DFT results

| Crystal | Space group | Theory | Result | lab value |
|---|---|---|---|---|
| CsK2Sc(PO4)2 | P-3m1 | r²SCAN | V/N 14.8 Å3/atom | volume = 14.72 Å³/atom (293 K, diffraction) |
| NiRb₂I₆ | Fm3̄m, No. 225 | r2SCAN+rVV10 | D_calc 4.99 g/cm3; energy relative to competing phases 68 meV atom⁻¹; cohesive energy of the solid 2.53 eV per atom; density of states at the Fermi level 0.50 per eV per atom | - |
| ZnRu₄LiP₄ | I4mm, No. 107 | r²SCAN | D_calc 6.26 g/cm3; cohesive energy of the solid 4.75 eV per atom; density of states at the Fermi level 0.271 per eV per atom | - |
| Au₃Lu₅K₂O₁₀ | R3m, No. 160 | r2SCAN+rVV10 | net magnetic moment μ 0.00 Bohr magnetons per atom | - |
| Ni₂Nb | I4/mmm, No. 139 | r²SCAN | net magnetic moment μ 0.00 Bohr magnetons per atom | - |
| LaNaS₄ | P4/nbm, No. 125 | r2SCANh | computed bandgap 2.22 eV | - |
| Be₄Ni₅B | C2/m, No. 12 | r²SCAN | net magnetic moment μ 0.00 Bohr magnetons per atom | - |
| Rb3KO2 | R3m | HSE06 | V/N 24.9 Å3/atom | - |
| CdAu2O2 | I41/amd | r2SCAN+rVV10 | formation energy -0.34 eV per atom | - |
| CoO₂H | Pca2₁, No. 29 | r2SCAN+rVV10 | computed bandgap 1.38 eV | - |
| layered RhLiO₂ | - | r²SCAN | D_calc 6.27 g/cm3; energy relative to competing phases -15 meV atom⁻¹; cohesive energy of the solid 4.60 eV per atom | - |
| Ni4Rh3Pt | P-4m2 | PBE | net magnetic moment μ 0.35 Bohr magnetons per atom | - |
| TiMnO₄ | Pmn2₁, No. 31 | r2SCAN+U | net magnetic moment μ 0.00 Bohr magnetons per atom | - |
| cubic WCdPb₂O₆ | - | DD-r2SCANH with spin-orbit coupling | DD-r2SCANH minimum direct gap minus fundamental gap 0.25 eV | - |
| Ni₃Hf₂Si₄ | Cmce, No. 64 | r²SCAN | formation energy -0.76 eV per atom | - |
| Si₃H₃OBr₇·2H₂O | P1, No. 1 | r2SCAN+D4 | D_calc 2.70 g/cm3; energy relative to competing phases 163 meV atom⁻¹ | - |